Computed values

mBJ gives Ti2SiGeO8 (Imm2) (-1% biaxial strain in the (001) plane) a computed band gap of 2.92 eV.
DFT (PBE) gives B4GaN3P2 (R3m) a computed band gap of 0.23 eV.
In experiments on unstrained Mg3P2 (Ia-3), the band gap is 1.6 eV (approximate value). r2SCAN meta-GGA gives Mg3P2 (P-3m1) (+1% biaxial strain in the (0001) plane, other dimensions held) a computed band gap of 1.61 eV.
r2SCAN meta-GGA predicts that Al2Co5Cu (P3m1) has a computed band gap of 0.00 eV.
HSE06@PBE predicts that BrPSn (P3m1) has a computed band gap of 1.22 eV.
HSE06 hybrid DFT gives an ultrathin sheet of SSeZr (isotropic in-plane strain of +2%) a computed band gap of 1.62 eV.
DFT (PBEsol) predicts that WTi2VS8 (Cmm2) (+2.4% biaxial strain in the (001) plane) has a computed band gap of 0.00 eV.
HSE06@PBE predicts that HgMg3S2Se2 (Pmm2) has a computed band gap of 2.28 eV.
SCAN predicts that Ge5Sn3 (P3m1) has a computed band gap of 0.00 eV.
DFT (PBEsol) gives B1 hafnium carbide (-1% uniaxial strain parallel to [001]) a computed band gap of 0.00 eV.
rev-vdW-DF2 predicts that GeSi5C5Sn (P3m1) (+2.4% biaxial strain in the (0001) plane, other dimensions held) has a computed band gap of 0.00 eV.
As measured, ZrO2 (P21/c) has a band gap of 5.5 eV. rSCAN predicts that m-zirconia has a computed band gap of 4.08 eV.